Simulation summary

hcp wolfram
functional: AM05
V/N: 16 Å³ per atom
lab value: W (Im-3m): volume 15.85 Å³/atom (diffraction)

La2SSe2 (P-6m2)
functional: r²SCAN
formation energy from the elements: -2.1 eV atom⁻¹

BaF6NiSr (Aea2)
functional: PBE+U
a: 5.958 Å
lattice constant b: 5.963 Å
lattice constant c: 17.02 Å

CrGaO3 (R3c), in the unit cell of InCrO3
functional: PBE
nearest-neighbor distance averaged over all atoms: 2.028 Å
average distance from the Ga site to its 6 nearest neighbors: 2.115 Å